formula	symmetry	system	method	mean atomic volume [Å^3/atom]	observed
CN2V2W	Amm2	(001) in-plane biaxial strain of +1.5%	DFT (PBEsol)	9.3	-
rock-salt indium phosphide	Fm-3m	-	SevenNet-l3i5 (machine-learned potential)	21.3	InP (F-43m): volume 25.41 Å³/atom (diffraction)
SrTiO3	P4mm	at 5 GPa	LAK	11.9	SrTiO3 (Pm-3m) at ambient pressure: volume 11.91 Å³/atom (diffraction)
AlInN2	P3m1	-	PET-OMAD-S (machine-learned potential)	12.9	-
HfSe8Zr3	Amm2	-	DFT (PBEsol)	23.2	-
N6TiZr5	Pmmm	(001) in-plane biaxial strain of -1%	DFT (PBEsol)	11.3	-
Co2FePt	C2/m	-	PET-OMat-S (machine-learned potential)	12.8	-
CdS2Zn	R3m	uniaxial strain ∥ [0001]: -1.6%	PET-OMat-S (machine-learned potential)	22.9	-
GeSi2N4	P21/m	-1.6% uniaxial strain along [010]	PET-OMat-S+D3(BJ) (machine-learned potential)	11.0	-
CuPt-ordered As2GaIn	-	-	DFT (PBE)	26.7	-
h-MgO	P63/mmc	+0.75% uniaxial strain along [0001]	rigid-ion Morse (force field)	11.3	unstrained MgO (Fm-3m): volume 9.33 Å³/atom (298 K, diffraction)
Zn5S3Se2	R3m	at 1 GPa	r2SCAN+D3(BJ)-ATM	20.3	-